Computed values

Q: What does r2SCAN0 give for Na2SnCl6 [Fm-3m]?
A: The computed band-gap energy is 4.6 eV.

Task: estimate the HSE03 result for ScYO₃ [R3c, #161].
Answer: computed band-gap energy 6.0 eV
In experiments on ScYO3 (amorphous), the band gap is 6.0 eV (film).

Q: What does GW (G0W0 from PBE) give for barium aluminum niobate (Ba₂AlNbO₆) [P4/mmm, #123]?
A: The computed band-gap energy is 1.8 eV.

Q: What does GGA-PBEsol give for Ti₃NbSi₂Ge₂ [Pmmm, #47] (at 16 GPa)?
A: The computed band-gap energy is 0.0 eV.

Q: What does GGA-PBE give for 4H-tin disulfide?
A: The computed band-gap energy is 1.0 eV.
In experiments on it, the band gap is 2.22 eV (4-layer polytype, optical absorption).

Task: estimate the HSE06@PBE result for CdHgZnS₃ [P3m1, #156] (+6.75% shear strain between [1-100] and [11-20]).
Answer: computed band-gap energy 1.4 eV

Task: estimate the HSE06@PBE result for a sheet of HfSSe (-1% biaxial strain in its plane).
Answer: computed band-gap energy 1.5 eV

Q: What does HSE06@PBE give for InGaAlN₃ [Cc, #9] (+2.4% biaxial strain in the (100) plane)?
A: The computed band-gap energy is 2.5 eV.

Task: estimate the PBE+D3(BJ) result for cadmium tin phosphide (CdSnP₂) [R3m, #160] (-0.8% uniaxial strain along [1-100]).
Answer: computed band-gap energy 0.0 eV
Measurements on CdSnP2 (chalcopyrite, I-42d) find a band gap of 1.16 eV (300 K, direct, undoped).

Task: estimate the GLLB-SC result for Hf₃Si₃N₈ [R3, #146] (on the lattice of Hf3Ge3N8).
Answer: computed band-gap energy 3.8 eV

Q: What does GGA-PBEsol give for Mg3Zn5O8 [Cm]?
A: The computed band-gap energy is 1.4 eV.

Task: estimate the GGA-PBEsol result for ordered In₀.₅Al₀.₅Sb [Cm, #8].
Answer: computed band-gap energy 0.0 eV

Q: What does GGA-PBEsol give for β-Ag2Te [P21/c] (+1.6% biaxial strain in the (010) plane, other dimensions held)?
A: The computed band-gap energy is 0.0 eV.
Experimentally, unstrained Ag2Te (P21/c) has a band gap of 0.06 eV.

Q: What does GGA-PBE give for ZrGeSi₂O₈ [I4̄, #82] (+1.5% biaxial strain in the (001) plane, other dimensions held)?
A: The computed band-gap energy is 2.1 eV.

Task: estimate the GW (G0W0 from PBE) result for SrO [P63/mmc] (started as wurtzite).
Answer: computed band-gap energy 4.1 eV
When SrO (Fm-3m) is measured, the band gap is 5.7 eV.

Task: estimate the PBE0@PBE result for a 2D sheet of zirconium diselenide (ZrSe₂) (+2.4% uniaxial strain along a shortest lattice vector).
Answer: computed band-gap energy 1.9 eV